* Na4Be4AsP3 in I4mm, No. 107, at 9 GPa: PBEsol lowest Γ-point phonon frequency excluding acoustic modes (imaginary reported as negative) 144.8 cm^-1, direction-averaged optical dielectric constant 7.678, static refractive index n(0) averaged over directions 2.771
* intermetallic CaZnGa3 in I-4m2, No. 119: r2SCAN+SOC heat of formation -0.4 eV per atom
* CrB2 in P63/mmc: LDA density of states N(E) averaged over approximately E_F ± 0.4 eV 0.371 states/eV per atom
* ScNbO4 in C2/c, on the lattice of LuNbO4: PBEsol static dielectric constant 40
* Hf2GePtS8 in C2/m, No. 12: HSE06 calculated band-gap energy 1.3 eV
* Th2NAsO in P3m1: LAK (remark: doubtful: it includes the strain energy of another functional's geometry) heat of formation -2.6 eV per atom
* Mg3ZnSi2S8 in R-3m, No. 166: r²SCAN ρ 2.886 g/cm³, ⟨d_NN⟩ 2.271 Å, unit-cell parameter a 7.149 Å, length of lattice vector c 17.59 Å, mean separation ⟨d⟩ between magnesium and its 6 closest neighbors 2.555 Å, mean separation ⟨d⟩ between zinc and its 6 closest neighbors 2.531 Å
* r-BN, +1% (0001) biaxial strain: GFN1-xTB (tight binding) volume 9 A^3/atom; vs experimental value: unstrained BN (F-43m): volume = 5.91 Å³/atom (diffraction)
* La2Ag2O5 (lanthanum silver oxide) in C2/m, No. 12, at 2 GPa: HSE12s calculated band-gap energy 0.0 eV
* Ag5Pd in R32: EAM (force field) volume 17 A^3/atom
* MgSc2GeN4 in I-42m, No. 121, lattice fixed to that of MgSc2SiN4: r2SCAN+D3(BJ) static dielectric constant 10
* CsKSe (cesium potassium selenide) in P42/mmc, No. 131: PBEsol volume 43 A^3/atom